PBEsol gives rhombohedral barium mercury gallium oxide Ba₂HgGa₂O₆ (space group R-3m) a unit-cell parameter a of 5.960 angstrom, a unit cell dimension c of 18.20 angstrom, a crystallographic density Dx of 6.324 g/cc and a mean NN distance of 1.998 angstrom. PBEsol gives Sc4Al3Ru (space group Im-3m) a unit-cell parameter a of 6.603 angstrom, a crystallographic density Dx of 4.174 g/cc and a mean NN distance of 2.859 angstrom. PBEsol gives 6H-SiC (space group P6₃mc) (started as P63mc) a unit-cell parameter a of 3.079 angstrom, a unit cell dimension c of 15.11 angstrom, a crystallographic density Dx of 3.221 g/cc, a mean NN distance of 1.885 angstrom and a minimum nearest-neighbour distance for Si of 1.884 angstrom. When it is measured, a = 3.073, c = 15.118 Å (hexagonal) and the density is 3.2 g/cm³ (α (6H)). PBE predicts that Zn2SSe (space group P3m1) (at 3 GPa) has a unit-cell parameter a of 3.892 angstrom, a unit cell dimension c of 12.77 angstrom, a crystallographic density Dx of 4.794 g/cc, a mean NN distance of 2.366 angstrom and a minimum nearest-neighbour distance for Zn of 2.326 angstrom. PBE gives CaCd2As2 (space group P-3m1) (-1.5% biaxial strain in the (0001) plane) a unit-cell parameter a of 4.385 angstrom, a unit cell dimension c of 7.303 angstrom, a crystallographic density Dx of 5.663 g/cc, a mean NN distance of 2.781 angstrom, a minimum first-shell distance around As of 2.712 angstrom and a first-shell As bond distance (max.) of 3.058 angstrom. When unstrained CaCd2As2 (CaAl2Si2 type, P-3m1) is measured, the density is 5.74 g/cm³ (X-ray density, X-ray diffraction). When unstrained CaCd2As2 (P-3m1) is measured, a = 4.391, c = 7.184 Å (diffraction). r²SCAN gives Ba2YNbO6 (space group Fm-3m) a unit-cell parameter a of 8.459 angstrom, a crystallographic density Dx of 6.063 g/cc, a mean NN distance of 2.219 angstrom, a minimum first-shell distance around Ba of 2.993 angstrom and a first-shell Ba bond distance (max.) of 2.993 angstrom. As measured, Ba2YNbO6 (Fm-3m) has a = 8.434 Å (295 K, powder XRD) and a density of 6.11 g/cm³. r²SCAN predicts that Tl2CO3 (space group C2/m) has a unit-cell parameter a of 11.02 angstrom, a lattice constant b of 5.531 angstrom, a unit cell dimension c of 6.923 angstrom, a crystallographic density Dx of 7.497 g/cc, a mean NN distance of 1.777 angstrom and a cell angle beta (conventional cell) of 100.2 degrees. As measured, it has a density of 7.164 g/cm³ (monoclinic). PBEsol predicts that Sr2TiMnO6 (space group P4/mmm) (remark: not the ground state) has a unit-cell parameter a of 3.849 angstrom, a unit cell dimension c of 7.635 angstrom, a crystallographic density Dx of 5.490 g/cc, a mean NN distance of 2.056 angstrom, a minimum first-shell distance around Ti of 1.925 angstrom and a first-shell Ti bond distance (max.) of 1.955 angstrom. PBEsol gives rhombohedral ordered Ta₀.₅Nb₀.₅C (space group R-3m) a unit-cell parameter a of 3.143 angstrom, a unit cell dimension c of 15.40 angstrom, a crystallographic density Dx of 11.26 g/cc, a mean NN distance of 2.217 angstrom, a minimum first-shell distance around Ta of 2.212 angstrom and a first-shell Ta bond distance (max.) of 2.212 angstrom. LDA gives Ni6SbTe2 (space group I4mm) (-1% biaxial strain in the (110) plane) a unit-cell parameter a of 3.739 angstrom, a unit cell dimension c of 18.49 angstrom, a crystallographic density Dx of 9.372 g/cc, a mean NN distance of 2.493 angstrom, a minimum first-shell distance around Te of 2.439 angstrom and a first-shell Te bond distance (max.) of 2.675 angstrom. PBEsol gives orthorhombic ordered Hf₀.₅Ti₀.₅Ge (space group Amm2) a unit-cell parameter a of 7.463 angstrom, a lattice constant b of 3.798 angstrom, a unit cell dimension c of 4.772 angstrom, a crystallographic density Dx of 9.125 g/cc, a mean NN distance of 2.635 angstrom and a minimum first-shell distance around Ti of 2.604 angstrom. PBE+U predicts that monoclinic bismuth iron nickel oxide Bi₂Fe₂Ni₂O₉ (space group P2₁/c) has a unit-cell parameter a of 6.056 angstrom, a lattice constant b of 8.549 angstrom, a unit cell dimension c of 8.004 angstrom and a cell angle beta (conventional cell) of 90.60 degrees.